Computed values

formula; space group; case; method; remark; theoretical band gap [eV]; measured
trippkeite (CuAs2O4); -; +0.75% biaxial strain in the (110) plane; rev-vdW-DF2; -; 0.61; -
W3MoMn8; P3m1; -; r2SCAN; -; 0.00; -
Zn2BiSbO6; R-3; -; HSE06; -; 3.44; -
Sr2SnF8; C2/m; -; PBEsol; -; 4.59; -
NiCu2; C2/m; at 16 GPa; HSE06; -; 0.00; -
In2Al5GaTe4S4; Cm; +3.6% biaxial strain in the (100) plane, other dimensions held; PBEsol+D3(BJ); -; 0.28; -
V2MoO6; P-31m; +3.6% biaxial strain in the (0001) plane, other dimensions held; PBEsol; -; 0.00; -
TaMo2B2; P4/mbm; +0.8% biaxial strain in the (001) plane; HISS; -; 0.00; -
CdLaCuAsP; Cm; -; HSEsol; -; 0.50; -
NbPt2S4Se2; C2/m; at 1.5 GPa; r²SCAN+D3(BJ); -; 0.00; -
CuPS3; P4_2/mnm; at 1 GPa; HSE06; -; 2.36; CuPS3 (P42/mnm) at ambient pressure: band gap = 2.2 eV (298 K, UV-vis diffuse reflectance)
In4AlP3SbAs; P1; -; r2SCAN; -; 0.51; -
Mn5Pd; P-62m; -; HSE06; -; 0.00; -
Lu3NbO7; Pnma; on the lattice of La3NbO7; DD-r²SCANH; -; 5.13; unstrained Lu3NbO7 (alloy, Fm-3m): band gap = 3.8 eV (absorption edge in optical transmission)
Ba2ZnTeO6; R-3m; -; DD-r²SCANH; -; 5.00; band gap = 3.52 eV (12-layer polytype, powder, UV-visible absorption)
CuAgB2S4; I-4; -; HSE06; -; 2.92; -
KBa2O6Br; Fm-3m; -; PBEsol; -; 1.56; -
C5H5Br2N; Pca2_1; at 4.5 GPa; DD-RSH-CAM; -; 4.36; -
Sr3Mg2P4; C2/m; +2% biaxial strain in the (100) plane; r²SCAN0; doubtful; 1.38; -
NiAs-type BaO; P6_3/mmc; -3% biaxial strain in the (10-10) plane; HSE06; -; 3.76; unstrained BaO (NaCl structure, Fm-3m): band gap = 3.98 eV (2 K, direct, at X)
Bi2YS4Cl; C2/m; on the lattice of Bi2InS4Cl; vdW-DF3-opt1; -; 1.42; -
K4Ca4AsP3; I4mm; -; PBE0; -; 2.93; -
LuAuTe2; R-3m; -; r²SCAN+SOC; -; 0.00; -
Nb6MoCu5; Immm; -; r2SCAN; -; 0.00; -
GeIBr2; C2/m; at 1 GPa; GLLB-SC; -; 3.46; -
YSc2InN; P4/mmm; +1.5% biaxial strain in the (100) plane; LDA; -; 0.00; -
Sn2Ge2SeTe3; Pm; +1.6% uniaxial strain along [010]; EV93; -; 0.46; -
TiW3S4Se4; P3m1; -; HISS; doubtful; 0.36; -
Nb5Ge3; I4/mcm; -; PBEsol; -; 0.00; band gap = 0 eV (a metal, no gap)
In4N3P; Cm; -; HSE06; -; 0.17; -
palmierite-type Ba3Nb2O8; R-3m; -; optB88-vdW; -; 4.68; -
BaLaFe2O5; P4/mmm; spins ferromagnetic; PBEsol; -; 0.00; -